* NiZnSn₈ (C222), under biaxial strain of +0.75% in the (100) plane: DFT (PBE) V/N 25.1 Å³/atom
* Y2Ga2AlInN6 (P1), +1.5% uniaxial strain along [001], other dimensions held: PET-OMAD-S (machine-learned potential) strain energy Es 2.092 meV per atom, uniaxial stress (+ tensile, − compressive) 3.260 GPa
* Mg₂CeLa (Fm3̄m), under biaxial strain of -1% in the (001) plane: DFT (PBEsol) Fermi-surface average of vF 1.137 10⁵ m/s, largest local magnetic moment (spin contribution) 0.780 μB, strain energy Es 0.718 meV per atom, mean in-plane stress σ∥ (positive = tensile) -0.370 GPa
* SrRuO₃ (SRO) (I4/mcm), +2.25% equibiaxial strain in (001), other strain components zero: DFT (PBEsol) mean distance to the closest neighbouring atom 2.111 Å, minimum first-shell distance around Ru 1.978 Å, maximum first-shell Ru–neighbour separation r_max 2.012 Å
* rock-salt TiN (Fm-3m), -1% uniaxial strain along [001]: SevenNet-l3i5 (machine-learned potential) V/N 9.6 Å³/atom [experiment: unstrained TiN (Fm-3m): volume = 9.51 Å³/atom (diffraction)]
* CdZn₃S₂Se₂ (R3m), +2.4% equibiaxial strain in (112̄0), other strain components zero: r2SCAN meta-GGA lowest optical-branch frequency at the BZ center (negative for an imaginary mode) 40.47 cm^-1, mean electronic dielectric constant ε∞ 6.019, isotropically averaged refractive index n(λ → ∞) 2.453
* WZrS₃Se, nanosheet: DFT (PBE) DOS within ~0.2 eV of EF 0.533 states/eV per atom
* Na₅Cl₃Br₂ (Immm): DFT (PBE) calculated electronic band gap 4.38 eV
* WSeTe, nanosheet, biaxially strained in plane by -1.2%: PET-MAD-S 1.6 (machine-learned potential) strain energy Es 2.598 meV per atom, avg. in-plane σ2D (tension > 0) -1.052 N/m
* Ba4BiSb (I4mm): DFT (PBE) V/N 45.5 Å³/atom
* Fe6ZnGe (P2/m): DFT (PBE) volumetric mass density 7.996 g/cm³, mean distance to the closest neighbouring atom 2.469 Å, a 2.557 Å, cell parameter along the b axis 7.912 Å, lattice parameter c 4.964 Å, conventional unit cell angle β 102.0 °
* GeSi₄ (R3m), ε_[0001] = +2%, uniaxial: Tersoff (force field) V/N 20.8 Å³/atom